Simulation summary

formula & space group & system & experiment & theory & remark & result \\
\hline
cubic Laves phase Au2Na & - & - & volume 20.16 Å³/atom (diffraction) & PBE & doubtful & volume 21 Å³/atom \\
GeBiSbTe4 & - & isolated sheet, both in-plane lattice constants changed by +1% & - & WC & doubtful & electron affinity 4.4 eV \\
manganese indium gallium oxide MnInGaO4 & R3m, rhombohedral & - & - & PBE & not the ground state & formation energy -1.6 eV/atom \\
sodium magnesium arsenide NaMgAs & P4/nmm, tetragonal & - & - & HSE06 & - & computed smallest direct gap 1.789 eV \\
B5N2As3 & Imm2, orthorhombic & P = 16 GPa & - & GFN1-xTB (tight binding) & - & volume 9 Å³/atom \\
potassium molybdenum iodide K3MoI6 & Fm-3m, cubic & in the unit cell of K3MoBr6 & - & LAK & - & hole mass (harmonic mean over directions) 1.654 m_e; largest spin moment on one atom 2.440 μB \\
zinc aluminum sulfide ZnAl2S4 & Fd-3m, cubic & - & - & revPBE+D3(BJ) & - & bulk modulus 95 GPa \\
Ca2Rb2AsSb & P4mm, tetragonal & - & - & LDA & - & volume 35 Å³/atom \\
chromium chloride CrCl6 & Im-3m, cubic & in the unit cell of MoCl6 & - & LDA & doubtful: the smearing may have much effect on the result & net magnetic moment 0.0 μB/atom \\
ordered In0.6Ga0.4As & Cm, monoclinic & under biaxial strain of -1% in the (100) plane & - & PBE & - & computed band gap 0.0 eV \\
tungsten chromium nitride WCrN & P4/nmm, tetragonal & - & - & MACE-MPA-0 (machine-learned potential) & - & volume 11 Å³/atom \\
SiC & P3m1 & - & - & PBE & - & density of states within about 0.4 eV of the Fermi level 0.116 states/eV per atom \\
Mn2PBr & R3m, rhombohedral & - & - & rev-vdW-DF2 & - & lattice constant a 3.472 Å; lattice constant c 22.25 Å; density 4.734 g/cm³; mean distance to the nearest neighbour 2.373 Å \\
Fe4CoPdNi2 intermetallic & Amm2, orthorhombic & - & - & PBEsol & - & lattice constant a 4.136 Å; lattice constant b 5.069 Å; lattice constant c 8.749 Å; density 9.164 g/cm³; mean distance to the nearest neighbour 2.479 Å; shortest distance from Fe to its first shell of neighbours 2.453 Å \\
IrAg2CuAl2 & P-4m2 & - & - & MACE-MPA-0 (machine-learned potential) & - & formation energy -0.1 eV/atom \\
HfZrO4 & Cmmm & - & - & PBE & - & formation energy -3.4 eV/atom \\
hafnium vanadium nitride HfVN2 & P4/mmm, tetragonal & -3.6% strain applied along the [100] axis & - & PBE & not the ground state & density of states within about 0.2 eV of the Fermi level 0.691 states/eV per atom; mean Fermi velocity 3.710 10⁵ m/s; spin polarisation near the Fermi level 48.12 %; largest spin moment on one atom 1.262 μB; uniaxial stress, positive in tension -13.30 GPa \\
Au2ZnSiSe4 & I-4 & - & - & PBEsol & without LO-TO splitting & highest zone-center phonon frequency 369 cm-1 \\
In2SbBi & P4mm & at 3 GPa & - & optB86b-vdW & - & computed band gap 0.0 eV \\
Ni2CrGaO5 & P63/mmc & - & - & PBE+U & - & lattice constant a 3.235 Å; lattice constant c 22.02 Å \\
thortveitite-type In2Ge2O7 & - & - & - & PBE+D3 & - & hole mass (harmonic mean over directions) 1.257 m_e \\
Si3CGe2 & P3m1, trigonal & under biaxial strain of -3% in the (0001) plane & - & PBEsol & - & strain normal to the (0001) plane 1.572 % \\
SiTi & Fm-3m, cubic & - & - & PET-MAD-S 1.6 (machine-learned potential) & - & volume 16 Å³/atom \\
HfSi3C2Ge2 & Pm, monoclinic & - & - & PET-OMat-S (machine-learned potential) & - & formation energy 0.0 eV/atom \\
VCoAg & Imm2 & -1.5% biaxial strain in the (001) plane & - & PBEsol & doubtful & density of states within about 0.2 eV of the Fermi level 1.139 states/eV per atom; mean Fermi velocity 1.720 10⁵ m/s \\
ordered Hf0.5Zr0.5N & P-6m2, hexagonal & in the unit cell of HfNbN2 & - & LDA & - & density of states within about 0.2 eV of the Fermi level 0.284 states/eV per atom; mean Fermi velocity 5.152 10⁵ m/s \\
Pb2SnZrO6 & Fm-3m & - & - & r2SCAN+rVV10 & - & formation energy -2.2 eV/atom \\
TiTaAl2 & P3m1 & - & - & PBE & - & density of states within about 0.4 eV of the Fermi level 0.838 states/eV per atom \\
Pt3NiCu8 & Pmmm & +1.5% uniaxial strain along [100] & - & r2SCAN+rVV10 & - & density of states within about 0.4 eV of the Fermi level 0.549 states/eV per atom \\
Nb2TiVSe8 & C2/m & - & - & PBEsol & - & density of states within about 0.4 eV of the Fermi level 0.602 states/eV per atom; spin polarisation near the Fermi level 25.89 %; largest spin moment on one atom 1.342 μB \\
lead titanium hafnium sulfide PbTi2HfS6 & P4/mmm, tetragonal & - & - & SevenNet-0 (machine-learned potential) & doubtful: it relaxed to a cell whose proportions differ from the given one's by over 8% & lowest optical phonon at the zone centre (negative if imaginary) -152.7 cm⁻¹ \\
CaKCO3F & P-6m2, hexagonal & under biaxial strain of -3.6% in the (0001) plane & - & PBEsol & - & computed band gap 4.4 eV \\